Computed values

DFT (PBEsol) gives Cu2 Ir3 Ni1 (#99) a N(E) within ~0.2 eV of E<sub>F</sub> of 0.973 states/eV per atom.
vdW-DF-C09 predicts that rutile iridium dioxide (under +1.12% shear between [100] and [001]) has a N(E) within ~0.2 eV of E<sub>F</sub> of 0.470 states/eV per atom, a strain energy of 0.461 meV atom⁻¹ and a shearing stress of 1.241 GPa.
EV93 gives As1 La4 P1 Te2 (#25) a N(E) within ~0.2 eV of E<sub>F</sub> of 0.409 states/eV per atom.
r2SCAN+D3(BJ) predicts that ordered Sn<sub>0.5</sub>Ge<sub>0.5</sub>Pb<sub>2</sub> (#8) has a N(E) within ~0.2 eV of E<sub>F</sub> of 0.201 states/eV per atom.
DFT (PBEsol) gives Ni3 Pd1 Pt4 (#139) a N(E) within ~0.2 eV of E<sub>F</sub> of 1.527 states/eV per atom, a spin polarization near the Fermi level of -31.74 %, a G<sub>H</sub> of 94.99 GPa, a VRH-averaged elastic modulus E of 252.4 GPa, an elastic stiffness constant C<sub>11</sub> of 345.4 GPa and an elastic stiffness constant C<sub>12</sub> of 216.8 GPa.
WC predicts that Mg2TiPb (P4/mmm) (on the lattice of Mg2TiHg) has a N(E) within ~0.2 eV of E<sub>F</sub> of 0.613 states/eV per atom and a ⟨v<sub>F</sub>⟩ of 3.796 10⁵ m/s.
HISS predicts that WAs2 (C2/m) has a N(E) within ~0.2 eV of E<sub>F</sub> of 0.292 states/eV per atom.
SCAN gives As1 S1 Sc3 Se1 (#44) (biaxial ε<sub>∥</sub> = -1.5%, (001) plane) a N(E) within ~0.2 eV of E<sub>F</sub> of 0.432 states/eV per atom.
r2SCAN meta-GGA gives Hf2Ti3CN4 (I4mm) a N(E) within ~0.2 eV of E<sub>F</sub> of 0.369 states/eV per atom.
HSE06 hybrid DFT gives C15 NpIr<sub>2</sub> a N(E) within ~0.2 eV of E<sub>F</sub> of 0.664 states/eV per atom, a spin polarization near the Fermi level of 46.94 % and a largest atomic spin magnetic moment of 3.752 Bohr magnetons. Experiment gives it an ordered moment of 0.6 μB (polycrystal, for Np, 237Np Mössbauer hyperfine field).
r2SCAN+rVV10 gives Al1 Pt1 Ru1 Ti1 (#119) a N(E) within ~0.2 eV of E<sub>F</sub> of 0.250 states/eV per atom and a ⟨v<sub>F</sub>⟩ of 6.620 10⁵ m/s.
DFT (PBEsol) gives Au2 Nb3 (#139) (-3% uniaxial strain parallel to [001]) a N(E) within ~0.2 eV of E<sub>F</sub> of 0.636 states/eV per atom, a strain energy of 10.79 meV atom⁻¹ and a σ<sub>uniaxial</sub> (tensile > 0) of -6.868 GPa.